Simulation summary

Calculations on HfCo2 in Fd-3m (at 6 GPa) with r2SCAN yield an average DOS within approximately ±0.2 eV of the Fermi level of 1.264 states/eV per atom. Calculations on Ba2PbWO6 (barium lead tungsten oxide) in I4/m with RPBE (remark: doubtful: it includes the strain energy of another functional's geometry) yield a heat of formation of -2.34 eV atom⁻¹. Calculations on Ti3MoN2 in C222 with r2SCAN (remark: doubtful: it includes the strain energy of another functional's geometry) yield a heat of formation of -1.18 eV atom⁻¹. With GW (G0W0 from LDA), we obtain for PbCl2 in P42/mnm a calculated min. direct gap of 4.742 eV. Experimentally, PbCl2 (orthorhombic, Pnma) has a band gap of 4.86 eV (5 K, from n=1 and n=2 excitons, assumed hydrogenic, exciton series). With r2SCAN, we obtain for rocksalt SrS (uniaxially strained by +2% along [001]) a density of 3.551 g/cm³, an average nearest-neighbour interatomic distance of 3.013 angstrom, a minimum first-shell distance around S of 3.013 angstrom, a longest S bond length in the first coordination shell of 3.082 angstrom and an average transverse strain of -0.268 %. When unstrained SrS (NaCl type, Fm-3m) is measured, the density is 3.7 g/cm³. With PET-OMat-S (machine-learned potential), we obtain for HfVO4 in R-3m a V/N of 10.1 Å3/atom. Calculations on RuPtCu2Al8 intermetallic in C222 (-1.5% equibiaxial strain in (001)) with PBEsol yield a V/N of 14.9 Å3/atom. Calculations on WMoN2 in P-3m1 (at 4 GPa) with PET-OMAD-S (machine-learned potential) yield a V/N of 9.8 Å3/atom. Calculations on Zr3NbC4 (zirconium niobium carbide) in R-3m (-0.5% equibiaxial strain in (0001)) with PBE yield a lattice parameter along the a axis of 3.270 angstrom, a length of lattice vector c of 32.34 angstrom, a density of 6.898 g/cm³, an average nearest-neighbour interatomic distance of 2.306 angstrom, a minimum first-shell distance around Nb of 2.269 angstrom and a longest Nb bond length in the first coordination shell of 2.269 angstrom. With PBEsol, we obtain for bcc In an average DOS within approximately ±0.2 eV of the Fermi level of 0.465 states/eV per atom and a Fermi velocity averaged over the Fermi surface of 14.97 10⁵ m/s. With PBE, we obtain for rhombohedral Ni3S2 (remark: without LO-TO splitting) a highest optical phonon frequency at Γ of 342 1/cm. In experiments on it, the highest zone-centre phonon is 351 cm⁻¹ (Raman). Calculations on a 2D slab of MoSSe (εyy = +1.5%, other strain components zero, y in-plane and ⊥ shortest lattice vector) with r2SCAN+rVV10 yield a calculated min. direct gap of 1.729 eV. Calculations on Hg2SSe in R-3m with PBEsol yield a heat of formation of -0.08 eV atom⁻¹. With PBEsol, we obtain for TiWSi4 in F222 (+1.6% biaxial strain in the (001) plane) a V/N of 13.9 Å3/atom. With GFN1-xTB (tight binding), we obtain for β-Sn in I4_1/amd (uniaxially strained by -0.8% along [110]) a V/N of 22.2 Å3/atom. In the lab, unstrained Sn (I41/amd) shows a volume of 27.06 Å³/atom (298 K, diffraction). Calculations on NaCu3O2 (sodium copper oxide) in R-3m (P = 2.5 GPa) with r2SCAN+D3(BJ) yield a directionally averaged hole effective mass (harmonic mean) of 0.759 mₑ. Calculations on Mn3AlC (manganese aluminum carbide) in Pm-3m (P = 2.5 GPa) with RPBE yield an average DOS within approximately ±0.2 eV of the Fermi level of 0.803 states/eV per atom, a spin polarization around the Fermi energy of -41.34 % and a largest local spin magnetic moment μ_spin of 1.406 μB. Experimentally, Mn3AlC (perovskite type, Pm-3m) at ambient pressure has an ordered moment of 1.25 μB (for Mn). Calculations on Cs4CdPb3Br12 in Im-3m with r2SCAN (remark: doubtful) yield a directionally averaged hole effective mass (harmonic mean) of 0.306 mₑ. With PBEsol+SOC, we obtain for diamond (C) (P = 1.5 GPa) a calculated energy band gap of 4.08 eV. Experimentally, C (diamond, Fd-3m) at ambient pressure has a band gap of 5.4 eV (298 K). Calculations on SiGe3O8 in C2 with PBEsol yield a lattice parameter along the a axis of 7.066 angstrom, a unit-cell parameter b of 7.058 angstrom, a length of lattice vector c of 7.091 angstrom, a density of 3.511 g/cm³, an average nearest-neighbour interatomic distance of 1.700 angstrom and a lattice angle β of the conventional cell of 90.05 deg. Calculations on ScSbSe3 in Pnma with PET-OMat-S+D3(BJ) (machine-learned potential) yield a V/N of 23.3 Å3/atom. Calculations on tetragonal HfO2 with PBEsol yield a density of 10.80 g/cm³, an average nearest-neighbour interatomic distance of 2.057 angstrom, a lattice parameter along the a axis of 3.552 angstrom, a length of lattice vector c of 5.131 angstrom and a d_min(Hf–any atom) of 2.057 angstrom. When HfO2 (phase not stated) is measured, the density is 10.2 g/cm³. Calculations on NiTa2 intermetallic in Fm-3m with LDA yield an average DOS within approximately ±0.2 eV of the Fermi level of 1.221 states/eV per atom and a Fermi velocity averaged over the Fermi surface of 3.225 10⁵ m/s. Calculations on InGa5N6 (indium gallium nitride) in Cm (-0.5% equibiaxial strain in (001)) with PBEsol yield a calculated min. direct gap of 1.262 eV. With HSEsol, we obtain for a 2D slab of GeC (uniaxial strain of +1.6% parallel to the shortest primitive vector, no Poisson relaxation) a calculated min. direct gap of 2.784 eV. Calculations on gamma-Zn3P2O8 in P2_1/c (uniaxially strained by +2% along [010]) with PBE+D3 yield a calculated min. direct gap of 3.895 eV. Calculations on spinel ZnGa2O4 in Fd-3m with GFN1-xTB (tight binding) yield a V/N of 11.7 Å3/atom. Calculations on Sr2LaNbO6 (strontium lanthanum niobium oxide) in Amm2 with LDA yield a V/N of 16.7 Å3/atom. Calculations on AlIn5As6 (aluminum indium arsenide) in Cm (uniaxially strained by -1% along [010]) with PBE+D3(BJ) yield a V/N of 27.6 Å3/atom. Calculations on BiCl3 in Pm-3m (+2% biaxial strain in the (001) plane, other dimensions held) with HSEsol yield a calculated min. direct gap of 1.633 eV. With PET-OMAD-S (machine-learned potential), we obtain for Ga7N4P3 in R3m an elastic modulus C44 of 50.80 GPa. With SCAN, we obtain for cubic perovskite SrNbO3 in Pm-3m (-1.2% equibiaxial strain in (001)) (remark: doubtful: it includes the strain energy of another functional's geometry) an energy relative to the unstrained structure of -0.860 meV/atom.